DFT results

In the lab, Mn2As (P4/nmm) shows an ordered moment of 3.5 μB (for Mn, neutron powder diffraction). When tetragonal dimanganese arsenide [P4/nmm] is calculated with mTASK, the density of states within about 0.2 eV of the Fermi level is 0.529 states/eV per atom, the spin polarisation near the Fermi level is -45.61 % and the largest spin moment on one atom is 4.310 μB.

We ran WC on cubic BeZn₃Se₄ [P4̄3m] (remark: doubtful: it includes the strain energy of another functional's geometry) and found that its energy of formation is -0.7 eV/atom.

When tetragonal BeOsGe [I4mm] is calculated with PET-OMat-S (machine-learned potential), the volume is 12 Å³/atom.

When orthorhombic Ba₂Mn₂FeCoP₄ [C222] (at 3 GPa) is calculated with DFT-PBEsol (remark: without LO-TO splitting), the top optical phonon is 447 cm-1.

We ran DFT-HSE06 on Sc3Se2S2 [C2/m] (+3% biaxial strain in the (001) plane) and found that its volume is 22 Å³/atom.

When orthorhombic CrNb₂CN₂ [Immm] is calculated with DFT-r2SCAN, the longest distance from Nb to its first shell of neighbours is 2.308 Å.

We ran DFT-PBEsol on rhombohedral MgCdPd₃Si [R3m] (-1.6% uniaxial strain along [1-100]) (remark: without LO-TO splitting) and found that its top optical phonon is 372 cm-1.

When trigonal KLiBe₂P₂ [P3̄m1] is calculated with mBEEF, the volume is 17 Å³/atom.

As measured, Mg0.5Zn0.5O (alloy) has a band gap of 4.5 eV (film). We ran mBJ on tetragonal MgZnO₂ [I4₁/amd] (-0.8% uniaxial strain along [001]) and found that its calculated band gap is 3.8 eV.

When orthorhombic MgB₂C₂ [Pnnm] (at 20 GPa) is calculated with DFT-r2SCAN (remark: without LO-TO splitting), the top optical phonon is 1240 cm-1.

When trigonal KLiZnTe₂ [P3m1] is calculated with DFT-HSE06, the calculated band gap is 1.7 eV.

When monoclinic Y₄ZrScZn₆ [C2/m] is calculated with DFT-r2SCAN (remark: without LO-TO splitting), the top optical phonon is 191 cm-1.

When monoclinic Bi₂InS₄Cl [C2/m] is calculated with MACE-MPA-0+D3(BJ) (machine-learned potential), the volume is 23 Å³/atom.

When monoclinic RuGe₂ [C2/m] (-0.5% uniaxial strain along [100]) is calculated with DFT-r2SCAN, the density of states within about 0.2 eV of the Fermi level is 0.195 states/eV per atom, the energy relative to the unstrained cell is 0.406 meV/atom and the uniaxial stress, positive in tension is -1.486 GPa.

As measured, YAlO3 (perovskite, Pnma) has a formation enthalpy of -1813.4 kJ/mol (298 K). When monoclinic yttrium monoaluminate [P2₁/m] is calculated with DFT (LDA), the energy of formation is -3.6 eV/atom.

We ran DFT-HSE06 on monoclinic CdHg₂In₃Sb₃Se₃ [Cm] (on the lattice of CdHg2In3Sb3S3) and found that its calculated smallest direct gap is 0.224 eV.